DFT (r2SCAN) run on Sc2O2S (P-3m1), -1.5% uniaxial strain along [0001] (remark: without LO-TO splitting) finished: highest zone-center phonon frequency = 524 cm-1
HSE03 run on Mo2Ge (P-3m1) finished: density of states within about 0.2 eV of the Fermi level = 0.660 states/eV per atom, mean Fermi velocity = 5.957 10⁵ m/s
DFT (PBEsol) run on MgZnCdBeSe4 (I-4) finished: mean electron effective mass = 0.15 m_e
PET-MAD-S 1.6 (machine-learned potential) run on LiCu2BiS4 (I-42m), (001)-plane biaxial strain: +1.5% finished: lowest optical phonon at the zone centre (negative if imaginary) = 76.04 cm⁻¹
DFT (PBEsol) run on CdAlAsSe (R3m) finished: formation energy = -0.49 eV/atom
DFT (PBEsol) run on AlIn3S2Se4 (Cm) finished: formation energy = -0.57 eV/atom
PET-MAD-S 1.6 (machine-learned potential) run on KLiSe6At2 (R3) finished: volume = 38.4 Å³/atom
SevenNet-0 (machine-learned potential) run on PdIn (P6_3/mmc) finished: formation energy = -0.45 eV/atom; vs experiment: PdIn (Pm-3m): formation enthalpy = -122.8 kJ/mol (powder, 320 K, liquid-tin solution calorimetry)
DFT (PBEsol) run on HfTaNbAl9 (Fmm2) (remark: without LO-TO splitting) finished: highest zone-center phonon frequency = 370 cm-1
r2SCAN+D3(BJ) run on Ca2AuO2Br (R-3m) (remark: doubtful: it includes the strain energy of another functional's geometry) finished: formation energy = -2.32 eV/atom
DFT-LDA run on CaTe (F-43m), at 1.5 GPa finished: mean electronic relative permittivity = 4.377, long-wavelength refractive index (mean over directions) = 2.092, birefringence (extraordinary less ordinary index) = 0.000
BEEF-vdW run on Pt7Ni2 (P-31m), pressure: 5 GPa finished: net magnetic moment = 0.41 μB/atom
DFT (r2SCAN) run on LiGe2H3O5 (P1) finished: formation energy = -1.29 eV/atom
DFT (PBEsol) run on LuTaO4 (P2/c), +0.8% uniaxial strain along [010] (remark: without LO-TO splitting) finished: highest zone-center phonon frequency = 805 cm-1
hybrid DFT (HSE06) run on In4Al2AsPSb4 (C2) finished: mean distance from P to its 4 nearest neighbours = 2.540 Å, mean distance from As to its 4 nearest neighbours = 2.624 Å
DFT (r2SCAN) run on HgCd4STe4 (R3m), (0001)-plane biaxial strain: +1.6% finished: calculated smallest direct gap = 0.362 eV
PET-OMat-S (machine-learned potential) run on SrMgMnPt2 (I-4m2) (remark: not the ground state) finished: bulk modulus = 79 GPa
DFT (r2SCAN) run on La2GaSi2 (P4/mbm) finished: volume = 24.5 Å³/atom
DFT-LDA run on AuCu (Pmmn) finished: volume = 13.8 Å³/atom; vs experiment: AuCu (P4/mmm): volume = 14.39 Å³/atom (diffraction)
SG4 run on RbNaMg2Sb2 (P4mm) finished: volume = 31.2 Å³/atom
BEEF-vdW run on Sr2BN2Cl (R-3m) finished: shear modulus (Hill average) = 17.28 GPa, Young's modulus (Hill average) = 45.88 GPa, elastic constant C11 = 78.15 GPa, elastic constant C12 = 34.75 GPa, elastic constant C13 = 25.81 GPa
DD-r2SCANH run on Sc3In3Ga2N8 (P2/m), (010) in-plane biaxial strain of +2.4%, no out-of-plane cell relaxation finished: calculated smallest direct gap = 2.321 eV
DFT (r2SCAN) run on MgCd2Zn2S5 (Imm2) finished: lowest optical phonon at the zone centre (negative if imaginary) = 43.22 cm⁻¹
DFT (PBEsol) run on Zn2Ga3AlO8 (R-3m) (remark: without LO-TO splitting) finished: highest zone-center phonon frequency = 697 cm-1
DFT-LDA run on AlB3Sb3As (Pm) (remark: doubtful: it includes the strain energy of another functional's geometry) finished: formation energy = 0.34 eV/atom
DFT-LDA run on silicon disulfide (SiS2) (P4_2/nmc) finished: calculated smallest direct gap = 1.673 eV
DFT (r2SCAN) run on FeCu2Ga4 (I4/mmm), (100)-plane biaxial strain: -3% finished: lowest optical phonon at the zone centre (negative if imaginary) = 54.55 cm⁻¹
DFT (PBEsol) run on CaZnAl (F-43m) finished: volume = 23.1 Å³/atom
hybrid DFT (HSE06) run on NbWIrCu (Pmm2) (remark: doubtful: it includes the strain energy of another functional's geometry) finished: formation energy = -0.10 eV/atom
DFT (r2SCAN) run on Nb2Au3 (Immm) finished: calculated band gap = 0.00 eV
r2SCAN+D3(BJ)-ATM run on LaH2Br (R-3m), pressure: 1.5 GPa finished: volume = 17.9 Å³/atom
WC run on Ir4Sb3AsSe4 (R3) finished: mean electron effective mass = 0.35 m_e